First-principles data

Formula	Symmetry	Case	experimental value	Functional	Remark	Result
famatinite-type Cu3AsSe4	-	(102) face	-	r2SCAN	-	E_surf 0.3 J m⁻²
Sc2Ba2O5	#46	-	-	r2SCAN	-	theoretical density 5.03 g/cc; energy relative to competing phases 33 meV atom⁻¹; cohesive energy 6.33 eV/atom
Al2TeSe4	I4/m	-	-	phonons at Γ and the response to a field (r²SCAN+rVV10)	-	relative permittivity ε_r (static, AMSET input) 16.3; effective polar phonon energy 28 meV
ZnCoLa3	#26	-	-	r2SCAN	-	theoretical E_gap 0.0 eV
KNbO8P2	#14	-	-	r2SCAN	-	theoretical density 2.97 g/cc; energy relative to competing phases 8 meV atom⁻¹; cohesive energy 5.65 eV/atom
ZnAg3Ba3	#63	-	-	phonons alone in r²SCAN, at 300 K	-	electron λ_mfp (300 K, r2SCAN) 3.1 nm
Ga3Zr2	#43	-	volume 17.85 Å³/atom (diffraction)	r²SCAN+rVV10	-	volume 18 Å3/atom
Al2GeSe	#122	-	-	HSE06	-	volume 24 Å3/atom
WLa2N3	#71	-	-	r2SCAN	-	elastic shear modulus 82 GPa; modulus of elasticity 210 GPa
SnPd4	#87	-	-	r2SCAN	-	minimum over directions of the r2SCAN phonon-limited resistivity ρ at 300 K 5.33 μΩ·cm; resistivity anisotropy ρ_max/ρ_min (r2SCAN) 1.04; Ziman resistivity ρ_e-ph at T = 77 K (r²SCAN) 1.00 μΩ·cm; r2SCAN phonon-limited TCR at 300 K 0.352 % per K; Drude momentum relaxation time at T = 300 K calculated with r²SCAN 24.3 fs; intraband plasma energy at the r2SCAN level 6.06 eV
NiY2BaO5	#71	-	-	r2SCAN	-	elastic shear modulus 76 GPa; modulus of elasticity 195 GPa
AlGa2AsSe3	#8	-	-	Boltzmann equation in r²SCAN	-	Wigner coherence term as a fraction of the total lattice thermal conductivity at 300 K (r2SCAN, Boltzmann transport) 0.00 %; lattice thermal conductivity anisotropy κ_max/κ_min at 300 K (r2SCAN) 2.39; lattice thermal conductivity along the least conductive direction at 300 K (r2SCAN) 6.29 W/m·K; r2SCAN average phonon linewidth-to-frequency ratio at 300 K 0.7 %; average lattice thermal conductivity at 300 K from the Boltzmann transport equation with r2SCAN 9.87 W/m·K
Cd2SiS4	#121	-	-	r²SCAN+rVV10	-	lattice thermal conductivity along the most conductive direction at 300 K (BTE, r2SCAN) 4.80 W/m·K
Sb4Te2S	#166	-	-	r²SCAN+D4	-	B_0 28 GPa
ruthenium monophosphide	#14	-	-	r2SCAN	-	elastic shear modulus 88 GPa; modulus of elasticity 231 GPa
MoCu3La4O12	#11	-	-	Boltzmann equation in r²SCAN+U	without scattering by spins	r2SCAN+U Boltzmann-transport phonon thermal conductivity anisotropy factor (highest/lowest direction) at T = 300 K 1.54; lowest directional κ_L at 300 K (r2SCAN+U, phonon BTE) 1.46 W/m·K; average lattice thermal conductivity at 300 K (r2SCAN+U) 1.79 W/m·K
defect chalcopyrite ZnGa2Te4	I-4	-	-	HSE06	-	HSE06 electron DOS mass 0.43 m0; HSE06 Fermi surface complexity factor for electrons 1; m_e* (HSE06, lightest direction) 0.36 m0; m_e* (HSE06, heaviest direction) 0.45 m0; min[E_CB2(k) − E_CB1(k)] for k near the CBM (HSE06) 0.09 eV; assured electron complexity factor (HSE06) 0.9
NaRbO	#129	-	-	r²SCAN+rVV10	-	ΔE_f -1.3 eV/atom
GaAuCd2Se4	#8	-	-	HSE06	-	theoretical E_gap 0.4 eV
SnCdTl2Te4	#121	-	-	HSEsol	-	theoretical E_gap 0.7 eV
β-Cu2V2O7	C2/c	-	volume 13.30 Å³/atom (diffraction)	r²SCAN, at 300 K with vibrations	-	vibrationally corrected r²SCAN volume at 300 K 13.37 Å3/atom
HgLi2SiTe4	#121	-	-	r²SCAN+rVV10	-	volume 30 Å3/atom
Hg3ZrSe2Br6	P21/c	-	-	HSE06	-	theoretical E_gap 3.0 eV
Cd3Mg2TeS4	#8	-	-	r²SCAN+rVV10	-	volume 26 Å3/atom
Zn2BaO3	#36	-	-	r²SCAN+rVV10	-	pressure dependence of the mean index of refraction d⟨n⟩/dP 0.61 10⁻³ per GPa; max. stress optical coefficient (SOC) 10.77 per TPa; max. AOFM for longitudinal acoustic waves 1.54 10⁻¹⁵ s³/kg; max. Brillouin FOM (n⁷p²/ρv) 75.0 10⁻⁹ m² s/kg
Ag2TeF6	#136	-	-	r²SCAN0	-	high-frequency relative permittivity 2.66; frequency of the softest optical mode at the Brillouin-zone center -193 cm⁻¹; highest phonon frequency at Γ with the non-analytical term correction 529 cm⁻¹
BeCdTe2	#122	-	-	HSE06	-	theoretical minimum vertical gap between the valence and conduction bands 2.69 eV; theoretical density 5.58 g/cc; energy relative to competing phases 28 meV atom⁻¹
Al2InN3	#186	(11-20) face	-	r2SCAN	-	E_surf 1.7 J m⁻²
TaV3O6	R3	-	-	r²SCAN+U	-	ΔE_f -2.7 eV/atom
ZrBa2S4	#138	-	-	TASK	-	theoretical smallest vertical gap minus fundamental gap at the TASK level 0.00 eV
ZnMgS2	#33	-	-	DD-RSH-CAM with spin-orbit coupling	-	theoretical E_gap 4.9 eV
InCdSbTe	#160	-	-	HSE06	-	ΔE_f -0.4 eV/atom